Simulation summary

Compound	Symmetry	Case	Method	Remark	Result	measured
In2AlAs3	P3m1	-	DFT (PBE)	-	cell length a 4.264 Å; c lattice constant 20.93 Å; density 4.852 g/cm³; average nearest-neighbor distance 2.573 Å	-
Pb2Zn3S4Se	Imm2	-	PET-OMat-S (machine-learned potential)	-	atomic volume 26.1 Å^3/atom	-
RePtSb	F-43m	-	SevenNet-0 (machine-learned potential)	doubtful: the cell is unstable against strain in DFT	c11 140.8 GPa; c12 186.1 GPa; c44 -8.91 GPa	-
Ru3Rh2NiAl6	Immm	-	SevenNet-l3i5 (machine-learned potential)	-	softest optical mode frequency at q = 0 (negative if unstable) 95.34 cm⁻¹	-
MgZnSSe	P3m1	-	TASK	-	theoretical minimum direct energy gap 3.302 eV	-
Rb2CuCl4	Cmce	under biaxial strain of -1% in the (001) plane	vdW-DF-cx	-	theoretical energy band gap 0.00 eV	-
Sc2AlGaO6	Cm	under biaxial strain of +1.2% in the (010) plane	optB88-vdW	doubtful	hole effective mass (harmonic mean over directions) 2.761 m_e	-
TaRuCoAl	P4mm	under biaxial strain of +1.5% in the (001) plane	DFT (r2SCAN)	-	theoretical energy band gap 0.00 eV	-
Sc2O3	R-3c	uniaxial [1-100] strain of -1%	HSE03	-	theoretical minimum direct energy gap 5.938 eV	unstrained Sc2O3 (bixbyite, Ia-3): band gap 6.3 eV
Na2SnWO6	R-3	-	PET-OMat-S (machine-learned potential)	-	atomic volume 12.2 Å^3/atom	-
CdZnNb2S7	C2	+0.75% biaxial strain in the (001) plane	optB88-vdW	-	hole effective mass (harmonic mean over directions) 0.525 m_e	-
InGaTe2	I4/mcm	optimized at 4 GPa from an initial I4/mcm cell	DFT (PBEsol)	doubtful: it includes the strain energy of another functional's geometry	enthalpy with the I222 phase taken as zero -42.03 meV atom⁻¹	-
rock-salt PbSe	-	under biaxial strain of -1% in the (111) plane	LAK	-	atomic volume 31.3 Å^3/atom	unstrained PbSe (Fm-3m): volume 28.67 Å³/atom (298 K, diffraction)
BiAsSTe2	R3m	in the unit cell of BiSbSTe2	PBE+D3(BJ)	-	average nearest-neighbor distance 2.917 Å; average distance from the As site to its 6 nearest neighbors 2.855 Å	-
GeSi3	R3m	under biaxial strain of -2% in the (0001) plane	DFT (r2SCAN)	-	softest optical mode frequency at q = 0 (negative if unstable) 100.2 cm⁻¹	-
CuZnO2	P3m1	-	DFT (PBEsol)	without LO-TO splitting	highest optical phonon frequency at Γ 507 cm⁻¹	-
Al2ScInN4	P2/m	-	DFT (r2SCAN)	-	density 5.524 g/cm³; average nearest-neighbor distance 2.112 Å; cell length a 5.258 Å; unit-cell edge length b 3.062 Å; c lattice constant 5.333 Å; β angle of the conventional unit cell 109.2 degrees	-
Mg3Sb	Pm-3m	-	rSCAN	doubtful	mean magnitude of the group velocity on the Fermi surface 8.745 10⁵ m/s	-
CoPt2Ni	Cmmm	-1% biaxial strain in the (010) plane	DFT (PBEsol)	-	DOS near EF (about ±0.2 eV) 1.201 states/eV per atom; mean magnitude of the group velocity on the Fermi surface 3.137 10⁵ m/s; spin polarization ratio near the Fermi energy -61.27 %; largest local spin magnetic moment μ_spin 1.949 μ_B; E_strained − E_unstrained 3.415 meV atom⁻¹; average in-plane normal stress (+ tensile, − compressive) -3.795 GPa	-
TaNbN2	Imm2	-	revPBE	without LO-TO splitting	highest optical phonon frequency at Γ 575 cm⁻¹	-
TiWTaC3	C2/m	-	DFT (PBE)	-	DOS near EF (about ±0.4 eV) 0.353 states/eV per atom	-
In2ScAlN4	R3m	-	DFT (PBEsol)	-	atomic volume 11.2 Å^3/atom	-
WRuO4	P-42_1m	under biaxial strain of +3% in the (001) plane	DFT (PBEsol)	-	perpendicular strain ε⊥ along the (001) normal -2.785 %	-
MgAl2S2Se2	I41md	+1.2% biaxial strain in the (001) plane	DFT (PBEsol)	-	perpendicular strain ε⊥ along the (001) normal -1.618 %	-